Formula; Space group; experimental value; Method; Average volume per atom [Å³ per atom]
TbAgTe2; P2_12_12_1, orthorhombic; -; r²SCAN; 30.1
NaCaBe2As4; P4mm, tetragonal; -; r2SCAN+rVV10; 18.9
ReAlSi; I4mm, tetragonal; -; r2SCAN+rVV10; 13.4
NaYHg2; Fm-3m, cubic; -; r²SCAN; 23.9
YInTe3; P3m1, trigonal; -; optB86b-vdW; 35.5
SrCu2As2; P4/nmm, tetragonal; -; r²SCAN; 18.6
Cs2AuH; P4/mmm, tetragonal; -; r²SCAN; 33.6
O1-lithium titanium disulfide; -; volume 16.03 Å³/atom (diffraction); GGA-PBE; 15.9